## C6At6 (P21/c)
DFT (LDA) results
volume: 25.5 Å^3/atom

## PbCdF4 (P4/mmm), at a pressure of 20 GPa
DFT-HSE06 results
volume: 13.1 Å^3/atom

## NaAgH2S2 (Pm)
DFT-r2SCAN results
volume: 17.8 Å^3/atom

## cubic NaTaO3 (Pm-3m)
DFT (LDA) results
volume: 12.0 Å^3/atom
expt.: volume 12.15 Å³/atom (diffraction)

## PbSnSe2 (P4/mmm)
DFT-r2SCAN results
volume: 28.4 Å^3/atom

## La2Ni2SnSiAs2 (P4mm)
DFT-r2SCAN results
volume: 21.7 Å^3/atom

## PdNi2Co2In (P3m1)
SevenNet-l3i5 (machine-learned potential) results
volume: 13.4 Å^3/atom

## LaHfSbO6 (P312), under biaxial strain of +0.5% in the (11-20) plane
DFT-HSE06 results
volume: 14.4 Å^3/atom

## hafnium silicate (F-43m), [110] axis strained uniaxially by -1.2%
SCAN+rVV10 results
volume: 22.5 Å^3/atom
expt.: unstrained HfSiO4 (I41/amd): volume 10.73 Å³/atom (diffraction)

## Cd2Zn3Se3Te2 (R3m), at a pressure of 2 GPa
DFT-r2SCAN results
volume: 26.5 Å^3/atom

## Fe2Co3 (P3m1), [0001] axis strained uniaxially by -2%
CHGNet 0.3.0 (machine-learned potential) results
volume: 10.7 Å^3/atom

## Ta2MoS4Se2 (P3m1)
r2SCAN+D3(BJ) results
volume: 20.3 Å^3/atom

## La2CoCrO6 (R-3)
BEEF-vdW results
volume: 11.7 Å^3/atom

## K2GeF6 (P-3m1), +1.2% biaxial strain in the (0001) plane
DFT-PBEsol results
volume: 14.4 Å^3/atom
expt.: unstrained K2GeF6 (P-3m1): volume 14.13 Å³/atom (diffraction)

## HgZn4SeTe4 (Cm), at a pressure of 4.5 GPa
DFT-r2SCAN results
volume: 26.4 Å^3/atom

## NiGeF4 (C2/c), at a pressure of 3 GPa
DFT-HSE06 results
volume: 12.4 Å^3/atom

## CrFeIr2 (Pmmm), +3% biaxial strain in the (001) plane
MACE-MPA-0 (machine-learned potential) results
volume: 14.0 Å^3/atom

## bcc lead, [001] axis strained uniaxially by -0.5%
PET-MAD-S 1.6 (machine-learned potential) results
volume: 31.3 Å^3/atom
expt.: unstrained Pb (Fm-3m): volume 30.32 Å³/atom (diffraction)

## Ta3WTi2C6 (P-3m1), [11-20] axis strained uniaxially by +1%
DFT-r2SCAN results
volume: 10.7 Å^3/atom

## CsAlSe2 (Immm), at a pressure of 8 GPa
DFT-r2SCAN results
volume: 26.3 Å^3/atom

## Ca3RhO6 (Fm-3m)
MACE-MPA-0 (machine-learned potential) results
volume: 13.8 Å^3/atom

## CuCdSn4O6 (Pm)
DFT-r2SCAN results
volume: 17.8 Å^3/atom

## BeCd5Te6 (P3m1), under biaxial strain of +1.2% in the (11-20) plane
DFT-PBEsol results
volume: 32.3 Å^3/atom

## Ta5Rh (Cmmm), +3% uniaxial strain along [100]
DFT-PBEsol results
volume: 17.0 Å^3/atom